Computed values

When cuprous chromite [R$\bar{3}$m, rhombohedral] is calculated with SCAN, the average volume per atom is 11 Å^3/atom. When it is measured, the volume is 10.91 Å³/atom (diffraction).
We ran HSE06+D3 on lacunar spinel AlV$_{4}$S$_{8}$ [F$\bar{4}$3m, cubic] and found that its average volume per atom is 17 Å^3/atom.
We ran vdW-DF2 on nickel(II) sulfate [Cmcm, orthorhombic] and found that its average volume per atom is 12 Å^3/atom. Experiment gives NiSO4 (Cmcm) a volume of 10.68 Å³/atom (diffraction).
When lutetium nickel borocarbide [I4/mmm, tetragonal] is calculated with AM05, the average volume per atom is 10 Å^3/atom.
When Ti$_{2}$GaN MAX phase is calculated with DFT-LDA, the average volume per atom is 12 Å^3/atom.
When cubic perovskite potassium nickel trifluoride is calculated with BLYP, the average volume per atom is 14 Å^3/atom.
When europium iron garnet (Eu$_{3}$Fe$_{5}$O$_{12}$) is calculated with BLYP, the average volume per atom is 13 Å^3/atom. Measurements on it find a volume of 12.20 Å³/atom (diffraction).
We ran AM05 on RbPb$_{2}$Cl$_{5}$ [P2$_{1}$/c, monoclinic] and found that its average volume per atom is 29 Å^3/atom.
When thulium nickel borocarbide [I4/mmm, tetragonal] is calculated with r2SCAN+D3, the average volume per atom is 10 Å^3/atom.
We ran DFT-LDA on Gd211 [Pnma, orthorhombic] and found that its average volume per atom is 13 Å^3/atom. As measured, it has a volume of 14.16 Å³/atom (diffraction).
When Ca3WO6 [P21/c] is calculated with rVV10, the average volume per atom is 13 Å^3/atom. When Ca3WO6 (P21/c) is measured, the volume is 12.91 Å³/atom (diffraction).
When Cr$_{23}$C$_{6}$ [Fm$\bar{3}$m, cubic] is calculated with B3LYP, the average volume per atom is 12 Å^3/atom. Experiment gives Cr23C6 (Fm-3m) a volume of 10.41 Å³/atom (diffraction).
When α-sodium trioxovanadate(V) [C2/c, monoclinic] is calculated with LAK, the average volume per atom is 14 Å^3/atom. In the lab, NaVO3 (Cc) shows a volume of 13.74 Å³/atom (diffraction).
When CsCl-type TiRu is calculated with MACE-MPA-0 (a learned potential that was trained on PBE), at its own relaxed structure and not DFT's, the average volume per atom is 15 Å^3/atom. Experiment gives TiRu (Pm-3m) a volume of 14.42 Å³/atom (diffraction).
When HfRh [Pm-3m] is calculated with revPBE, the average volume per atom is 18 Å^3/atom. Experimentally, it has a volume of 16.80 Å³/atom (diffraction).
We ran revPBE on cadmium(II) chloride [R$\bar{3}$m, rhombohedral] (remark: it relaxed far from the starting structure) and found that its average volume per atom is 36 Å^3/atom. When it is measured, the volume is 24.94 Å³/atom (diffraction).